| Crystal | Symmetry | System | experiment | Theory | Remark | Result |
|---|---|---|---|---|---|---|
| InNiRhCd | F-43m | - | - | HISS | - | D(E) averaged from about 0.2 eV below to about 0.2 eV above EF 0.419 states/eV per atom; average electron speed at the Fermi level 6.303 10⁵ m/s |
| Rh2ScCa | P4/mmm | - | - | hybrid DFT (HSE06) | - | theoretical E_gap 0.00 eV |
| Cr4TaTi | F-43m | +1% biaxial strain in the (110) plane | - | r²SCAN+rVV10 | - | D(E) averaged from about 0.2 eV below to about 0.2 eV above EF 0.563 states/eV per atom; E_strained − E_unstrained 3.095 meV/atom; avg. in-plane stress (+ = tension) 3.679 GPa |
| B19 PtV | - | +1.5% uniaxial strain along [001] | - | DFT (PBEsol) | without LO-TO splitting | ω_max(Γ) 253 cm-1 |
| AgAuIn2 | Fm-3m | on the lattice of Mg2AuAg | - | r²SCAN+SOC | doubtful | average electron speed at the Fermi level 10.06 10⁵ m/s |
| MoSSe | Pmn21 | - | MoSSe (Janus 2H-type monolayer, P3m1): highest zone-centre phonon = 444 cm⁻¹ (monolayer, 10 K, Raman) | r²SCAN+rVV10 | without LO-TO splitting | ω_max(Γ) 454 cm-1 |
| GaInS3 | Cmc21 | - | - | r²SCAN+D3(BJ) | without LO-TO splitting | ω_max(Γ) 394 cm-1 |
| HgPtW | P4/nmm | on the lattice of WPtAg | - | DFT (r2SCAN) | - | wavenumber of the lowest-lying optical phonon at the Brillouin zone centre (negative if imaginary) 15.92 cm-1 |
| Al2GaAs3 | P3m1 | +2% biaxial strain in the (10-10) plane, other dimensions held | - | hybrid DFT (HSE06) | - | theoretical direct band gap 1.694 eV |
| Au3Sr | R-3m | - | - | vdW-DF-cx | - | average volume per atom 23.6 Å³/atom |
| GeCu2O4 | Fddd | - | GeCu2O4 (I41/amd): ordered moment = 0.89 μB (for Cu, 2 K, neutron powder diffraction) | DFT (r2SCAN) | - | maximum local spin moment 0.687 Bohr magnetons |
| PbKCsF6 | P3m1 | -1% biaxial strain in the (0001) plane | - | PBEsol+D3 | - | E_strained − E_unstrained 0.624 meV/atom; avg. in-plane stress (+ = tension) -0.502 GPa |